Al2BAs3 (#156), +3% equibiaxial strain in (0001)
functional: PBEsol+D3
volume per atom: 20 Å³ per atom

ordered TaW0.5Mo0.5 (#99)
functional: r2SCAN
volume per atom: 17 Å³ per atom

Ir4Ti3HfY2 (#21)
functional: OFR2
volume per atom: 19 Å³ per atom

SiMoO5 (C2/c)
functional: r2SCAN
volume per atom: 13 Å³ per atom

AlWO4 (#65), ε_[001] = -3%, uniaxial
functional: HSE06
volume per atom: 10 Å³ per atom
expt.: unstrained AlWO4 (C2/m): volume 9.78 Å³/atom (diffraction)

Bi5Ti2S12 (#12)
functional: BEEF-vdW
volume per atom: 25 Å³ per atom

kesterite ZnAg2GeSe4
functional: PET-OMAD-S (machine-learned potential)
volume per atom: 24 Å³ per atom

Al2Ga4AsSb5 (#156)
functional: r2SCAN
volume per atom: 28 Å³ per atom

Hg6MgSe6Te (#160)
functional: PBEsol
volume per atom: 29 Å³ per atom

CuAuK2Te2 (#187)
functional: r2SCAN
volume per atom: 30 Å³ per atom

D1a Ni4W
functional: r2SCAN
volume per atom: 11 Å³ per atom
expt.: volume 11.67 Å³/atom (diffraction)

Ba3SeTe2 (#164)
functional: MACE-MPA-0 (machine-learned potential)
volume per atom: 42 Å³ per atom

SnY4La2SiC2 (#139)
functional: r2SCAN
volume per atom: 25 Å³ per atom

PdW8 (#139)
functional: EAM (force field)
volume per atom: 16 Å³ per atom

RuNi2Ge3 (P4/mmm)
functional: PBEsol
volume per atom: 13 Å³ per atom

Ga2NP (P-4m2)
functional: PBEsol
volume per atom: 15 Å³ per atom

InSbSe (#6)
functional: r²SCAN+D4
volume per atom: 34 Å³ per atom

AlBN2 (R3m), +1.5% uniaxial strain along [0001]
functional: PET-OMat-S (machine-learned potential)
volume per atom: 8 Å³ per atom

NbSnBa2O6 (#225)
functional: r2SCAN
volume per atom: 15 Å³ per atom

AgY2O2 (#69)
functional: HSE06
volume per atom: 18 Å³ per atom

AlCu2Pd (#123)
functional: LDA
volume per atom: 12 Å³ per atom

Ba4AsTe2I (#139)
functional: PET-OMAD-S (machine-learned potential)
volume per atom: 41 Å³ per atom

ZnLiRbO2 (#119)
functional: PBEsol+D3
volume per atom: 14 Å³ per atom

fluorine (#166), P = 3 GPa
functional: HSE06+D3
volume per atom: 13 Å³ per atom

Sr2AsI (#166), ε_[1-100] = +3%, uniaxial
functional: CHGNet 0.3.0+D3(BJ) (machine-learned potential)
volume per atom: 34 Å³ per atom

PdNb3 (#65)
functional: PBEsol
volume per atom: 17 Å³ per atom

B4P3Sb (P3m1), +1% uniaxial strain along [1-100]
functional: LDA
volume per atom: 13 Å³ per atom

FeRuBaSe6 (#149)
functional: LDA
volume per atom: 24 Å³ per atom

LiGdO2 (#166)
functional: r2SCAN
volume per atom: 16 Å³ per atom

AlB2N3 (#119), +0.5% equibiaxial strain in (001)
functional: PBEsol
volume per atom: 7 Å³ per atom

Al2In3AsSb4 (#160), -0.5% equibiaxial strain in (0001)
functional: r2SCAN
volume per atom: 31 Å³ per atom

LiYTe2 (R-3m)
functional: r²SCAN-L
volume per atom: 29 Å³ per atom